PBEsol predicts that the (110) facet of Ga₄Co₅Mg (P4/mmm, tetragonal) (d_slab = 4.1 Å) has a DOS near E_F (about ±0.2 eV) of 1.230 states/eV per atom, a spin polarization near E_F of -64.40 % and a maximum local spin moment of 1.458 μ_B.
HSE06 predicts that Cu₂Sr₂SiGe₃ (Pm, monoclinic) has a calculated VBM–CBM gap of 0.00 eV.
r2SCAN gives the neutral point defect Nᵢ in SnSc₈Sb₅ (I-4, tetragonal) (28-atom supercell, referenced to the pure elements) an energy of formation of -0.64 eV.
r²SCAN+D3(BJ) predicts that TiHfS₄ (P2₁/m, monoclinic) has a calculated width of the largest electronic gap close to E_F of 0.583 eV and a calculated energy separation between the highest filled and lowest empty states of 0.583 eV.
r²SCAN+SOC predicts that a sheet of TaMoTe4 (Pmn21) (1 layer) has a calculated VBM–CBM gap of 0.00 eV.
PET-OMAD-S (machine-learned potential) gives the (100) facet of AlMo (P4/nmm, tetragonal) (d_slab = 9.6 Å) a specific surface energy of 2.68 J/m².
TM predicts that the (11-20) facet of In₂CuAgNi₂ (P3m1, trigonal) (d_slab = 8.7 Å) has a vacuum work function of 4.42 eV.
r2SCAN predicts that the (001) facet of NiIr (I4₁/amd, tetragonal) (d_slab = 7.5 Å) has a specific surface energy of 3.15 J/m².
r2SCAN predicts that the (101) facet of Ir₂Mo (I4₁/amd, tetragonal) (d_slab = 7.6 Å) has a vacuum work function of 4.84 eV.
HSE06 gives Al substituting for In in Sc10In3Te3 (P-62m) (1 in 6) a DOS near E_F (about ±0.4 eV) of 0.583 states/eV per atom.
rev-vdW-DF2 gives Sr substituting for Ba in BaMg2AuAg (I4mm) (1 in 5) (remark: doubtful: it includes the strain energy of another functional's geometry) a substitutional energy of 0.04 eV.
HISS predicts that PtSe₂ (Pa-3, cubic) has a cell volume per atom of 19.1 Å³/atom. In experiments on PtSe2 (P-3m1), the volume is 20.18 Å³/atom (diffraction).
HSE06 predicts that the neutral point defect Sn_Ge (site 1 of 2) in La₈Ge₅Sn (I-4, tetragonal) (28-atom supercell, referenced to the pure elements) (remark: doubtful: it includes the strain energy of another functional's geometry) has an energy of formation of 0.20 eV.
r2SCAN gives the (010) facet of CuGe₂P₃ (Imm2, orthorhombic) (d_slab = 11.3 Å) an average nearest-neighbor distance of 2.303 Å, a geometric slab thickness excluding atomic radii of 10.03 Å and a shortest nearest-neighbor distance of 2.295 Å.
optPBE-vdW gives Ta substituting for Co in L10 CoPt (P4/mmm) (1 in 16) (remark: doubtful: it includes the strain energy of another functional's geometry) a substitutional energy of -1.76 eV.
PBEsol gives the point defect Ga_Sb in Cu₂AgSrSb₂ (P-3m1, trigonal) (site fraction 1/8) a DOS near E_F (about ±0.4 eV) of 0.374 states/eV per atom.
PBEsol predicts that the neutral point defect Va_Nb in Mo₂WNb (Fm-3m, cubic) (calculated in a cell of 32 atoms) has a DOS near E_F (about ±0.4 eV) of 0.654 states/eV per atom.
PBEsol gives the (110) facet of NbHfTiC₃ (I4mm, tetragonal) (d_slab = 6.7 Å) a specific surface energy of 1.73 J/m².
HSE06 predicts that the (0001) surface of VIr3 (P63/mmc) (4.3 Å film) has a vacuum work function of 5.09 eV.
PBEsol gives a neutral Hf-on-Sc antisite in YScHf2P4 (P2/m) (32-atom cell, from the pure elements) an energy of formation of 0.70 eV.
PBEsol gives Au₂Rb₄O (C2/m, monoclinic) (remark: doubtful) a directional harmonic mean hole mass ⟨1/m_h*⟩⁻¹ of 6.267 m_e.
PET-OMat-S (machine-learned potential) gives AgCd₃Ca₄ (Im-3m, cubic) a cell volume per atom of 27.9 Å³/atom.
MACE-MPA-0 (machine-learned potential) gives the (001) facet of CrSc₂C₂ (C2/m, monoclinic) (d_slab = 16.5 Å) a specific surface energy of 2.10 J/m².
PET-OMat-S (machine-learned potential) predicts that Fe₆SiGe₂ (P-62m, hexagonal) has a cell volume per atom of 12.3 Å³/atom.